DFT results

Crystal & Space group & System & Theory & Atomic volume [Å³/atom] & experimental value \\
\hline
BaZn$_2$Si & Cmcm, No. 63 & - & DFT-r2SCAN & 23 & - \\
Cd$_3$ZnS$_2$Te$_2$ & Pmm2, No. 25 & - & DFT-r2SCAN & 28 & - \\
manganese(II) sulfate & Cmcm, No. 63 & - & MACE-MPA-0 (machine-learned potential) & 13 & volume = 12.09 Å³/atom (diffraction) \\
TiPt$_2$Al$_5$ & P2/m, No. 10 & - & rMS-RPBEl & 15 & - \\
In$_5$AlP$_5$Sb & P3m1, No. 156 & +1% uniaxial strain along [1-100] & DFT-r2SCAN & 26 & - \\
LaAuTe$_2$ & R$\bar{3}$m, No. 166 & - & DFT-PBEsol & 29 & - \\
Ir3Ni2Cu & P3m1 & - & DFT-PBEsol & 13 & - \\
half-Heusler ZrPdPb & - & - & DFT-HSE06 & 22 & - \\